Simulation summary

crystal, symmetry, case, method, remark, result, measured
CuAgSn2N2O2, Pm, -, MACE-MPA-0 (machine-learned potential), -, mean atomic volume 18 Å^3/atom, -
C2Ge7Si3, P3m1, -, GFN1-xTB (tight binding), without LO-TO splitting, highest-frequency Γ mode without LO–TO splitting 499 cm^-1, -
W2TiN3, Cm, -, PBEsol, -, electron-phonon coupling constant λ 0.419; electron mean free path (EMFP) at room temperature 6.626 nm, -
SnAu6W, P4/mmm, -, HSE06, -, electronic density of states near the Fermi level (within about 0.2 eV) 0.354 states/eV per atom, -
TlAlSb2, I-42d, with the lattice vectors of AlTlBi2, PET-MAD-S 1.6 (machine-learned potential), -, wavenumber of the lowest-lying optical phonon at the Brillouin zone centre (negative if imaginary) 40.87 cm^-1, -
Zr6PtAl2, P-62m, -, PET-OMAD-S (machine-learned potential), -, mean atomic volume 20 Å^3/atom, -
In2Ag3NiAu2, C222, -, vdW-DF-cx, -, mean atomic volume 17 Å^3/atom, -
InPdY, P-62m, -, r2SCAN, -, electronic density of states near the Fermi level (within about 0.4 eV) 0.574 states/eV per atom; maximum phonon frequency at Γ (simulation cell) 168.4 cm^-1, -
SnCr2MgO6, R3, with the lattice vectors of MnCr2SnO6, r2SCAN, -, maximum atom-resolved spin moment 2.623 Bohr magnetons, -
L10 RhV, -, -, r2SCAN, -, wavenumber of the lowest-lying optical phonon at the Brillouin zone centre (negative if imaginary) 175.7 cm^-1, -
Zn2Pd2Ca, I4/mmm, -, PBEsol, -, mean atomic volume 18 Å^3/atom, -
tau-MnAl, P4/mmm, -0.8% biaxial strain in the (110) plane, r2SCAN, -, lattice constant a 2.712 Å; c 3.623 Å; mass density 5.105 g/cm³; mean nearest-neighbor separation 2.628 Å; shortest bond length from Al to its first coordination sphere 2.628 Å; longest Al bond length in the first coordination shell 2.712 Å, "unstrained MnAl (τ (L1_0), P4/mmm): density = 5.2 g/cm³; unstrained MnAl (τ, tetragonally distorted CsCl type, P4/mmm): a = 2.77, c = 3.54 Å"
Zr2CS MAX phase, P63/mmc, -, HSE03, -, calculated band gap 0.0 eV, "band gap = 0 eV (211 MAX phase, hexagonal, metallic, no gap)"
TlRbTe, R3m, -, PET-OMAD-S (machine-learned potential), -, formation energy from the elements -0.6 eV/atom, -
Al2InAs2P, P3m1, -, r2SCAN, -, mean atomic volume 24 Å^3/atom, -
Fe2CoIr6, P-31m, +1.5% biaxial strain in the (0001) plane, r2SCAN, without LO-TO splitting, highest-frequency Γ mode without LO–TO splitting 288 cm^-1, -